Simulation summary

sulfur (space group P3$_{2}$21, #154) was studied in hybrid DFT (HSE06), where its calculated energy gap equals 2.81 eV. In experiments on S (orthorhombic, Fddd), the band gap is 2.6 eV.

ordered Cd$_{0.5}$Zn$_{0.5}$O (space group R$\bar{3}$m, #166) (cell parameters taken from MgZnO$_{2}$) was studied in hybrid DFT (HSE06), where its calculated energy gap equals 2.12 eV.

Ga$_{4}$InP$_{2}$Sb$_{3}$ (space group R3m, #160) ((0001) in-plane biaxial strain of +0.75%) was studied in PBE+D3(BJ), where its calculated energy gap equals 0.00 eV.

Within GW (G0W0 from LDA), 2H-SnS2 (space group P-3m1) is found to have a calculated energy gap of 2.11 eV. Experiment gives SnS2 (P-3m1) a band gap of 2.28 eV (single crystal, XPS and inverse photoemission).

Al2AsPO8 (space group I-4) (+2.4% biaxial strain in the (001) plane, other dimensions held) was studied in HSE06@PBE, where its calculated energy gap equals 6.56 eV.

ordered CoGe$_{0.5}$Si$_{0.5}$ (space group P2$_{1}$, #4) (uniaxial strain ∥ [010]: +1%) was studied in PBE0 (remark: doubtful: the step to a band edge, which was taken from another method's bands, may not hold here), where its calculated energy gap equals 0.66 eV.

Within DFT (r2SCAN), a 2D slab of platinum disulfide is found to have a calculated energy gap of 2.02 eV.

wurtzite zinc sulfide (space group P6$_{3}$mc, #186) (uniaxial strain ∥ [0001]: +1.5%) was studied in GW (G0W0 from PBEsol), where its calculated energy gap equals 3.29 eV. Experiment gives unstrained ZnS (P63mc) a band gap of 3.87 eV.